Calculated properties

r²SCAN+D3(BJ) gives ordered Sr0.5Ca0.5I2 (#10) (+2% biaxial strain in the (100) plane) (remark: without LO-TO splitting) a highest zone-center phonon of 186 cm⁻¹. LAK gives KAlSe2 (#122) a volume of 29.1 Å³ per atom. r²SCAN-L predicts that beta-lutetium pyrosilicate (at 8 GPa) has a volume of 12.0 Å³ per atom. Experimentally, Lu2Si2O7 (C2/m) at ambient pressure has a volume of 12.51 Å³/atom (293 K, diffraction). DFT (r2SCAN) predicts that CrFeCoGe (F-43m) (remark: doubtful: the cells may be in different spin or electronic states, so their differences needn't come from the stated change) has a formation energy of 0.09 eV per atom. DFT (PBEsol) predicts that KNa2Cu3P2 (#166) has an elastic constant C13 of 24.90 GPa, an elastic constant C33 of 64.07 GPa, an elastic constant C44 of 29.87 GPa, a Poisson's ratio (Hill average) of 0.239, a longitudinal speed of sound in a polycrystal of 4.399 km/s and a transverse speed of sound in a polycrystal of 2.575 km/s. DFT (PBEsol) predicts that BaSiP2O8 (#12) (-3% uniaxial strain along [010], other dimensions held) has a calculated smallest direct gap of 5.651 eV. r²SCAN+D3(BJ) gives VSn2S6 (#148) a lowest optical phonon at the zone centre (negative if imaginary) of -145.0 cm⁻¹. PET-OMat-S (machine-learned potential) gives Ga2Al2AsSb3 (#8) a formation energy of -0.19 eV per atom. HSE06+D3(BJ) gives HfZr2Se3Te3 (P3m1) a bulk modulus of 39 GPa. DFT (r2SCAN) gives Mg2NbRh4In (#123) a volume of 15.4 Å³ per atom. rMS-RPBEl gives PtTe2 (platinum ditelluride) (#164) a volume of 24.7 Å³ per atom. Experiment gives PtTe2 (P-3m1) a volume of 24.43 Å³/atom (diffraction). HSE06+D3(BJ) predicts that As2Sb2SeSTe4 (#10) (remark: without LO-TO splitting) has a highest zone-center phonon of 227 cm⁻¹.